Computed values

formula; space group; system; method; remark; theoretical electronic band gap [eV]; expt.
WMoO6; Pmm2, No. 25; -; DFT-PBEsol; -; 0.16; -
CdZnH2F2; Cmmm; -; DFT-PBEsol; -; 0.72; -
LaSbIn2O6; P-3m1; at 6 GPa; DFT-PBE; -; 0.83; -
InGa2P2As; P3m1, No. 156; under an applied pressure of 2 GPa; DFT-HSE06; -; 1.22; -
ZrPtS4; P2/m, No. 10; -4.5% uniaxial deformation along [010]; GW (G0W0@PBE); -; 1.23; -
Sc4PtZn; C2/m, No. 12; -; DFT-PBEsol; -; 0.00; -
HgMnS2; Cm, No. 8; -; RPBE; -; 0.91; -
M-type YTaO4; -; -; PBE0@PBE; -; 6.60; band gap = 5.0 eV (transmittance)
Mg2GeSiO6; Cc, No. 9; -; HSE06@PBE; -; 5.54; -
CdAl5; P2/m; -; DFT-PBE; -; 0.00; -
GeAsSe; -; 2D slab, under an in-plane biaxial strain of +1%; DFT-PBEsol; -; 1.84; -
alumotantite (AlTaO4); -; -3% biaxial (100) strain at constant perpendicular cell length; DFT (LDA); doubtful: the k-points may have missed a band edge, or a crossing of bands; 3.24; -
HfZr3O8; P-4m2, No. 115; -; HSE06@PBE; -; 6.14; -
TiSiO4; F-43m, No. 216; -; DFT-HSE06; -; 5.81; -
Cd2BVO6; R3, No. 146; in the Mg2BVO6 lattice; HSE03; -; 3.44; -
Fe2CoPdNi4; Pmmm, No. 47; -; PW91; -; 0.00; -
Hf3Ti2Se6Te4; P3m1; -; DFT (LDA); -; 0.00; -
LiBO2; P21/c; -2.25% uniaxial strain along [001]; GLLB-SC; -; 9.81; unstrained LiBO2 (P21/c): optical gap = 7.56 eV (vacuum-UV transmission cutoff)
NaLiTaNbO6; R3, No. 146; +2.4% uniaxial deformation along [0001]; DFT-PBE; -; 4.26; -
TaP; P-6m2; -1.5% biaxial strain in the (11-20) plane; LDA (VWN); -; 0.00; unstrained TaP (I41md): band gap = 0 eV (metallic, no gap)
TiCo6Ge3Si3; P3m1, No. 156; -; DFT (LDA); -; 0.00; -
Hf3Zr2C4N; Cm, No. 8; -1% (100) biaxial strain; DFT-PBEsol; -; 0.00; -
Al; Fm-3m; at 16 GPa; DFT-PBEsol; -; 0.00; Al (Fm-3m) at ambient pressure: band gap = 0 eV (a metal, no gap)
cubic BaZrO3; -; -; DFT-PBEsol; -; 3.13; band gap = 5.3 eV (cubic perovskite)